Calculations on substitutional S on the P site (S_P) (next to 6 Nb) in TaNb3As2P2 (space group Cm) (25% S-doped) with DFT (PBE) yield a density of states within about 0.4 eV of the Fermi level of 0.276 states/eV per atom. With DFT (PBE), we obtain for the (110) surface of V2FePd (space group P4/mmm) (5.7 Å film) (remark: doubtful) a surface energy of 2.23 J/m². With DFT (PBE), we obtain for In5P3Sb2 (space group Cm) a volume of 30.6 Å³ per atom. With AM05, we obtain for Fe2Co6PdPtNi6 (space group I4mm) a magnetic moment of 1.29 μB per atom. Calculations on ZnTe (space group I-4m2) (with +1.5% equibiaxial strain applied parallel to (001)) with DFT (PBEsol) yield a lattice constant a of 4.356 Å and a lattice constant c of 5.965 Å. With DFT (PBE), we obtain for the (110) surface of LiCa2Mg (space group Fm-3m) (d_slab = 5.6 Å) a surface energy of 0.50 J/m². With DFT (PBE), we obtain for the (110) surface of Heusler MnCo2Ge (d_slab = 4.0 Å) a computed band gap of 0.00 eV. Experimentally, bulk MnCo2Ge (L21 Heusler, Fm-3m) has a band gap of 0 eV (metallic, no gap). With PBE+D3, we obtain for a neutral Mg vacancy (V_Mg) in MgZnF4 (space group Cmmm) (in-plane biaxial strain of -2%, (001)-oriented ({001} in the tetragonal setting), supercell size 24 atoms) a largest spin moment on one atom of 0.288 μB. Calculations on the (100) surface of In2GaN3 (space group Cmc2_1) (d_slab = 15.6 Å) with DFT (PBEsol) yield an ionization energy of 5.28 eV. Calculations on Ga4Sb3As (space group P-43m) with PET-OMat-S (machine-learned potential) yield a bulk modulus of 47 GPa. With HSE06@PBE, we obtain for the (010) surface of SnSiO4 (space group Cmmm) (d_slab = 16.1 Å) an ionization energy of 8.44 eV. Calculations on a freestanding sheet of WMo2S6 (space group Cm) (number of layers: 2) with DFT (PBEsol) (remark: doubtful) yield an ionization energy of 5.37 eV. Calculations on Ti5VC6 (space group C2/m) with r2SCAN meta-GGA (remark: doubtful: it includes the strain energy of another functional's geometry) yield a formation energy of -0.96 eV per atom. Calculations on Cs2AgBiI5Br (space group I4mm) with DFT (PBEsol) (remark: doubtful: the cell and its end members may not have kept one structure) yield an energy of mixing from Cs2AgBiBr6 and Cs2AgBiI6 in the Fm-3m structure of 3.867 meV/atom. Calculations on HfTi2Nb3CN5 (space group Cm) with DFT (PBEsol) yield a density of 8.446 g/cm³, a mean distance to the nearest neighbour of 2.131 Å, a lattice constant a of 13.45 Å, a lattice constant b of 3.085 Å, a lattice constant c of 6.182 Å and a β of the conventional cell of 103.2 °. With DFT-LDA, we obtain for the (10-10) surface of InBi (space group P63/mmc) (3.6 Å film) a computed band gap of 0.00 eV.